Simulation summary

rev-vdW-DF2 run on MoSeTe [P-6m2], As substituting for Te, 1 in 8 finished: cell length a = 3.387 Å, cell parameter along the c axis = 13.48 Å, mean distance between the dopant and its 3 nearest neighbours = 2.570 Å, per-atom volume change ΔV/V_0 = -2.008 %
PBEsol run on SnSrO3 [Imma, orthorhombic] finished: cell length a = 5.718 Å, lattice parameter b = 8.055 Å, cell parameter along the c axis = 5.773 Å
PBEsol run on ZrPI, sheet finished: cell length a = 3.838 Å, separation of the outermost nuclei along the surface normal = 3.250 Å
PBEsol run on Na2SiO3 [Cmc21, orthorhombic], Zn(Na) center, 12.5% Zn finished: cell length a = 10.45 Å, lattice parameter b = 6.102 Å, cell parameter along the c axis = 4.877 Å, mean distance between the dopant and its 5 nearest neighbours = 2.381 Å, per-atom volume change ΔV/V_0 = 0.295 %
PBEsol run on Ge3Si3N8 [C2, monoclinic], Al(Ge) center (site 1 of 2), 1 in 6 finished: cell length a = 9.354 Å, lattice parameter b = 6.639 Å, cell parameter along the c axis = 6.574 Å, mean distance between the dopant and its 4 nearest neighbours = 1.867 Å, per-atom volume change ΔV/V_0 = 0.196 %
PBE run on TiMoN2 [P-6] finished: cell length a = 5.088 Å, cell parameter along the c axis = 5.668 Å
PBEsol run on Au2O3 [Fdd2, orthorhombic] finished: cell length a = 10.47 Å, lattice parameter b = 12.81 Å, cell parameter along the c axis = 3.910 Å, density = 11.19 g/cm³, mean nearest-neighbor separation = 1.979 Å, minimum atomic pair distance r_min = 1.959 Å; vs lab value: a = 10.52, b = 12.827, c = 3.838 Å (diffraction, on the paper's own axes), density 10.61 g/cm³
r2SCAN+D3(BJ) run on Hf2S2SeTe [P3m1, trigonal], Bi(Te) center, 1 in 4 finished: cell length a = 3.709 Å, cell parameter along the c axis = 12.58 Å, mean distance between the dopant and its 3 nearest neighbours = 3.053 Å, per-atom volume change ΔV/V_0 = -0.399 %
PBE run on Al2GaSb3 [Cm, monoclinic], Sn(Sb) center (next to 2 Al and 2 Ga), 1 in 15 finished: cell length a = 7.601 Å, lattice parameter b = 13.24 Å, cell parameter along the c axis = 4.403 Å, mean distance between the dopant and its 4 nearest neighbours = 2.660 Å, per-atom volume change ΔV/V_0 = 0.057 %
PBE run on cubic TiSrO3 [Pm-3m, cubic], Pb(Sr) center, 1 in 8 finished: cell length a = 3.942 Å, mean distance between the dopant and its 12 nearest neighbours = 2.811 Å, per-atom volume change ΔV/V_0 = 0.287 %
PBEsol run on CoPt2Ni [Cmmm] finished: cell length a = 5.341 Å, lattice parameter b = 14.45 Å, cell parameter along the c axis = 2.671 Å, density = 16.36 g/cm³, mean nearest-neighbor separation = 2.605 Å, mean interatomic distance between platinum and its 12 nearest neighbouring atoms = 2.632 Å
PBEsol run on Cd2SSe [P-4m2, tetragonal], P(S) center, under +3% of biaxial strain in the (001) plane, 1 in 8 finished: cell length a = 4.341 Å, cell parameter along the c axis = 5.679 Å, mean distance between the dopant and its 4 nearest neighbours = 2.505 Å, per-atom volume change ΔV/V_0 = -0.166 %
PBE run on Heusler SnMnNi2 [Fm-3m, cubic] finished: cell length a = 6.050 Å, density = 8.727 g/cm³, mean nearest-neighbor separation = 2.620 Å, minimum atomic pair distance r_min = 2.620 Å; vs lab value: a = 6.052 Å
PBEsol run on beta-MnNi finished: cell length a = 2.869 Å; vs lab value: a = 2.97 Å (β, cubic, powder, precipitate isolated from aged Fe-Ni-Mn martensite, X-ray diffraction)
PBEsol run on elpasolite-type InAgCs2F6 finished: cell length a = 9.012 Å, density = 5.467 g/cm³, mean nearest-neighbor separation = 2.342 Å, minimum atomic pair distance r_min = 2.088 Å
LDA run on HgPd, (110) film, about 11 Å thick finished: cell length a = 3.700 Å, lattice parameter b = 4.224 Å, mean nearest-neighbor separation = 2.771 Å, separation of the outermost nuclei along the surface normal = 8.807 Å
PBEsol run on In2ScYN4 [R3m, rhombohedral], O(N) center (next to 3 In and 3 Sc), 25% O finished: cell length a = 3.326 Å, cell parameter along the c axis = 33.95 Å, mean distance between the dopant and its 6 nearest neighbours = 2.538 Å, per-atom volume change ΔV/V_0 = 7.168 %
PBE run on AlNaGe [P4/nmm, tetragonal], Sn(Ge) center, 1 in 8 finished: cell length a = 4.218 Å, cell parameter along the c axis = 7.519 Å, mean distance between the dopant and its 4 nearest neighbours = 2.807 Å, per-atom volume change ΔV/V_0 = 2.295 %
PBE run on Ti3ZrN4 [Cmmm, orthorhombic], O(N) center (next to 5 Ti and 1 Zr), 1 in 16 finished: cell length a = 6.151 Å, lattice parameter b = 8.686 Å, cell parameter along the c axis = 3.081 Å, mean distance between the dopant and its 6 nearest neighbours = 2.270 Å, per-atom volume change ΔV/V_0 = 0.308 %
PBE+D3(BJ) run on WMoS4 [C2/m] finished: cell length a = 24.80 Å, lattice parameter b = 3.152 Å, cell parameter along the c axis = 5.459 Å, density = 6.510 g/cm³, mean nearest-neighbor separation = 2.401 Å, lattice parameter β (conventional cell) = 102.7 °
r2SCAN run on Si3C [P3m1, trigonal] finished: cell length a = 3.420 Å, cell parameter along the c axis = 17.80 Å
PBE+D3(BJ) run on Sn2Zr2S3Se5 [P1, triclinic], P(Se) center (site 4 of 5), 1 in 10 finished: cell length a = 3.704 Å, lattice parameter b = 6.470 Å, cell parameter along the c axis = 12.41 Å, mean distance between the dopant and its 3 nearest neighbours = 2.598 Å, per-atom volume change ΔV/V_0 = -1.716 %
PBE run on GaAl [Aem2] finished: cell length a = 4.593 Å, lattice parameter b = 4.499 Å, cell parameter along the c axis = 7.865 Å, density = 3.952 g/cm³, mean nearest-neighbor separation = 2.547 Å, minimum atomic pair distance r_min = 2.547 Å
PBE+D3(BJ) run on GaInSe2 [Pm, monoclinic] finished: cell length a = 8.455 Å, lattice parameter b = 3.891 Å, cell parameter along the c axis = 13.52 Å, density = 5.305 g/cm³, mean nearest-neighbor separation = 2.531 Å, lattice parameter β (conventional cell) = 105.5 °